The (1 0 0) surface of VCoSi (Pnma) (8.9 Å film) was studied in GGA-PBE, where its theoretical energy gap equals 0.00 eV.
Within LDA, a neutral N-site vacancy (next to 3 Ti and 3 Zr) in HfZrTiN₃ (P3m1) (24-atom cell, from the pure elements) is found to have an energy of formation of 3.69 eV.
A neutral Ni-on-Mg antisite in CaMgNi4 (F-43m) (24-atom cell, from the pure elements) was studied in GGA-PBEsol, where its energy of formation equals 1.49 eV.
MgCdGa₄O₈ (F-43m) was studied in GGA-PBE, where its cell parameter a equals 8.616 Å.
The (0 0 1) surface of TiGeSi (P2/c) (6.1 Å film) was studied in GGA-PBE, where its surface energy per unit area equals 1.61 J/m².
SiGeO4 (C2221) was studied in revPBE (remark: doubtful: it includes the strain energy of another functional's geometry), where its energy of mixing ΔE_mix (reference states: SiO₂ and GeO₂, both in space group P41212) equals 16.23 meV atom⁻¹.
Within GGA-PBEsol, the (0 1 0) surface of TaNbO₅ (P2₁/m) (7.7 Å film) is found to have an ionization potential of 6.51 eV.
A neutral H interstitial in wurtzite BP (P6₃mc) (72-atom cell) was studied in LDA, where its largest host-atom relaxation distance equals 0.153 Å.
Si₃C (P-4m2) was studied in GGA-PBEsol, where its density ρ equals 2.744 g cm⁻³, its nearest-neighbor distance averaged over all atoms equals 2.051 Å, its average bond length from C to its 4 closest atoms equals 1.977 Å and its average bond length from Si to its 4 closest atoms equals 2.175 Å.
Within MACE-MPA-0 (machine-learned potential), K₂NaNb₃O₉ (P3m1) is found to have a largest normal-mode wavenumber at the simulation cell's Brillouin-zone center of 869.9 cm⁻¹ and an energy of mixing ΔE_mix (reference states: KNbO₃ and NaNbO₃, both in space group R3m) of 2.084 meV atom⁻¹.
Within GGA-PBE, the (11-20) surface of Li2TaNbO6 (R-3) (5.2 Å film) is found to have an electron affinity (EA) of 3.56 eV.
Within MEAM (force field), CoCu3 (Pm-3m) is found to have a lowest zone-centre optic mode frequency (negative when imaginary) of 155.0 cm⁻¹.
Li8PNH2 (I-4) was studied in PET-MAD-S 1.6 (machine-learned potential), where its heat of formation equals -0.49 eV per atom.
Within GGA-PBEsol, Sn₃CGe₂ (P3m1) is found to have an atomic volume of 24.1 Å³ per atom.
The (0 0 1) surface of Te (Pm-3m) (6.4 Å film) was studied in GGA-PBE, where its nearest-neighbor distance averaged over all atoms equals 3.163 Å, its extent of the slab's atomic coordinates along the surface normal equals 3.163 Å and its shortest interatomic distance d_min equals 3.163 Å.
Within r²SCAN, a neutral Te-site vacancy in PbSnSTe (R3m) (28-atom cell) is found to have a theoretical largest energy gap near the Fermi level of 0.442 eV and a theoretical gap between the highest occupied and lowest unoccupied levels of 0.000 eV.
A thin film exposing the (10-10) face of AlAs (about 14 Å thick, with N for the outermost As) was studied in PBE+D3(BJ), where its ionization potential equals 4.71 eV.
Within revPBE, La substituting for Sr in SrAl4 (I4/mmm) (1 in 5) is found to have an electronic density of states near the Fermi level (within about 0.4 eV) of 0.328 states/eV per atom.
Within GGA-PBE, NbRuO₄ (P2₁/c) is found to have an atomic volume of 10.4 Å³ per atom.
Within GGA-PBEsol, a neutral Zn interstitial in ZnSiN₂ (P3m1) (36-atom cell, from the pure elements) (remark: doubtful: it includes the strain energy of another functional's geometry) is found to have an energy of formation of 4.89 eV.
The (1 1 0) surface of AlSb (F-43m) (15.2 Å film) was studied in LDA, where its surface energy per unit area equals 0.71 J/m².
rocksalt CdSe was studied in GGA-PBE, where its Voigt–Reuss–Hill shear modulus equals 27.68 GPa, its modulus of elasticity (Hill average) equals 72.15 GPa, its C11 equals 104.2 GPa, its C12 equals 39.47 GPa, its C44 equals 24.95 GPa and its Poisson's ratio (Hill) equals 0.303. As measured, CdSe (P63mc) has a shear modulus of 15.29 GPa (polycrystal, 295 K, from pulse-echo speeds of sound), a Young's modulus of 50 GPa and a Poisson's ratio of 0.37.
Within SCAN, a two-dimensional crystal of GaTeCl (Pnnm) (2 layers) is found to have a theoretical minimum direct band gap of 2.660 eV.
Within r²SCAN, a neutral Nb-site vacancy (site 1 of 2) in TiNb₂TaC₄ (P2/m) (32-atom cell) is found to have an average nearest-neighbor outward relaxation at the defect site of 0.043 Å and a largest host-atom relaxation distance of 0.091 Å.
The (11-20) surface of Hf₄C₃N (R-3m) (6.5 Å film) was studied in GGA-PBEsol, where its nearest-neighbor distance averaged over all atoms equals 2.130 Å, its extent of the slab's atomic coordinates along the surface normal equals 4.725 Å and its shortest interatomic distance d_min equals 2.101 Å.
Within LDA, a neutral Ge antisite on the Si site (next to 1 Ge and 3 Si) in Si₇Ge (P-43m) (32-atom cell, Ge-rich) (remark: doubtful: it includes the strain energy of another functional's geometry) is found to have an energy of formation of -0.01 eV.
Within GGA-PBEsol, Ta₃MoO₆ (R3) is found to have a theoretical energy gap of 0.00 eV.
Within PBE+rVV10L, a Sn-on-Nb substitution in Ti₂NbN₃ (I4/mmm) (1 in 5) (remark: doubtful: it includes the strain energy of another functional's geometry) is found to have a ΔE_sub of 5.10 eV.
The (0 1 0) surface of Zn₃STe₂ (Cm) (6.3 Å film) was studied in GGA-PBEsol (remark: doubtful: it includes the strain energy of another functional's geometry), where its surface energy per unit area equals 0.36 J/m².
The (1 0 0) surface of SnSi₃ (Pmn2₁) (8.1 Å film, hydrogen-capped) was studied in BLYP, where its ionization potential equals 4.52 eV.
Within PBE+D3(BJ), WSSe (P3m1) is found to have an atomic volume of 18.6 Å³ per atom.
Within GGA-PBE, Nb substituting for Ti in Ba2TiRuO6 (P4/mmm) (1 in 4) is found to have an electronic density of states near the Fermi level (within about 0.4 eV) of 0.323 states/eV per atom, a spin polarization near EF of -1.77 % and a maximum spin magnetic moment on a single atom of 0.589 Bohr magnetons.